Simulation summary

optB86b-vdW predicts that TiFe (Pm-3m) has a vL of 7.02 km s⁻¹, a transverse sound speed cT of 3.84 km s⁻¹ and a characteristic Debye temperature Θ of 542 K. In experiments on it, the Debye temperature is 529 K (CsCl type, Mossbauer lattice temperature from 78-295 K slope, bare Fe atom mass assumed, 57Fe Mossbauer recoil-free fraction).
vdW-DF-cx predicts that rock-salt RbCl (Fm-3m) has a vL of 3.05 km s⁻¹, a transverse sound speed cT of 1.69 km s⁻¹ and a characteristic Debye temperature Θ of 161 K. Measurements on it find a longitudinal speed of sound of 3.074 km/s (rock salt, 298 K, Hill average of single-crystal elastic constants, ultrasonic pulse), a transverse speed of sound of 1.66 km/s (at 298 K) and a Debye temperature of 168.8 K.
PBE+U predicts that scheelite WCaO4 has a vL of 4.41 km s⁻¹, a transverse sound speed cT of 2.32 km s⁻¹ and a characteristic Debye temperature Θ of 322 K. In experiments on WCaO4 (I41/a), the longitudinal speed of sound is 4.553 km/s (tetragonal, 295 K, Hill average of single-crystal elastic constants), the transverse speed of sound is 2.472 km/s (tetragonal, 293 K, Hill average of single-crystal elastic constants) and the Debye temperature is 349.1 K (tetragonal, 293 K, from elastic constants, Hill average of measured adiabatic single-crystal elastic constants).
BEEF-vdW predicts that KTaO3 (Pm-3m) has a vL of 7.13 km s⁻¹, a transverse sound speed cT of 4.24 km s⁻¹ and a characteristic Debye temperature Θ of 590 K. When it is measured, the Debye temperature is 594 K (cubic perovskite, from elastic constants).
rev-vdW-DF2 predicts that cubic SnNb3 has a vL of 4.91 km s⁻¹, a transverse sound speed cT of 1.92 km s⁻¹ and a characteristic Debye temperature Θ of 244 K. When it is measured, the Debye temperature is 228 K (calorimetric, low-temperature limit).
r²SCAN+D3 predicts that A15 Nb3Ge (Pm-3n) has a vL of 5.67 km s⁻¹, a transverse sound speed cT of 2.78 km s⁻¹ and a characteristic Debye temperature Θ of 363 K. In the lab, it shows a longitudinal speed of sound of 5.78 km/s (300 K), a transverse speed of sound of 2.9 km/s (300 K) and a Debye temperature of 302 K (calorimetric, crystalline, low-temperature limit).
MS2 gives double perovskite WNiBa2O6 a vL of 5.60 km s⁻¹, a transverse sound speed cT of 3.11 km s⁻¹ and a characteristic Debye temperature Θ of 436 K.
rVV10 gives α-Bi2Te3 a vL of 2.76 km s⁻¹, a transverse sound speed cT of 1.58 km s⁻¹ and a characteristic Debye temperature Θ of 152 K. When it is measured, the longitudinal speed of sound is 2.8 km/s (polycrystal, 300 K, resonant ultrasound), the transverse speed of sound is 1.55 km/s (polycrystal, 300 K, resonant ultrasound) and the Debye temperature is 155 K (rhombohedral).
optB88-vdW gives haydeeite (Cu3MgO6H6Cl2) a vL of 5.00 km s⁻¹, a transverse sound speed cT of 2.81 km s⁻¹ and a characteristic Debye temperature Θ of 416 K.
r²SCAN+rVV10 gives hexagonal TaB2 a vL of 6.97 km s⁻¹, a transverse sound speed cT of 4.12 km s⁻¹ and a characteristic Debye temperature Θ of 649 K. As measured, it has a Debye temperature of 545 K.
rVV10 predicts that orthorhombic I (Cmce, #64) has a vL of 2.38 km s⁻¹, a transverse sound speed cT of 1.34 km s⁻¹ and a characteristic Debye temperature Θ of 115 K. Experimentally, I (Cmce) has a Debye temperature of 105 K (calorimetric, fit at T near theta/2).
BEEF-vdW gives Ga4Mn (Im-3m, #229) a vL of 4.97 km s⁻¹, a transverse sound speed cT of 3.05 km s⁻¹ and a characteristic Debye temperature Θ of 381 K. Experimentally, it has a Debye temperature of 389 K (cubic PtHg4 type, calorimetric, relaxation calorimetry).
SCAN predicts that L12 Rh3Ti has a vL of 6.53 km s⁻¹, a transverse sound speed cT of 3.69 km s⁻¹ and a characteristic Debye temperature Θ of 506 K. Measurements on Rh3Ti (Pm-3m) find a Debye temperature of 526 K (calorimetric).
DFT-LDA gives rock-salt EuTe a vL of 3.34 km s⁻¹, a transverse sound speed cT of 1.98 km s⁻¹ and a characteristic Debye temperature Θ of 198 K. In experiments on EuTe (Fm-3m), the Debye temperature is 140 K (calorimetric, specific heat).
rev-vdW-DF2 predicts that A15 IrV3 has a vL of 6.23 km s⁻¹, a transverse sound speed cT of 3.42 km s⁻¹ and a characteristic Debye temperature Θ of 475 K. As measured, it has a Debye temperature of 460 K (calorimetric, specific heat).
r²SCAN+D3 predicts that rutile MnF2 (P42/mnm, #136) (remark: D3 may have made this false) has a vL of 5.84 km s⁻¹, a transverse sound speed cT of 2.64 km s⁻¹ and a characteristic Debye temperature Θ of 364 K. Experiment gives it a longitudinal speed of sound of 5.742 km/s (rutile, 293 K, Hill average of single-crystal constants, pulse ultrasonic), a transverse speed of sound of 2.764 km/s (rutile, 293 K, Hill average of single-crystal constants, pulse ultrasonic) and a Debye temperature of 402.7 K (rutile, 300 K, from elastic constants, Hill average of single-crystal constants, pulse ultrasonic).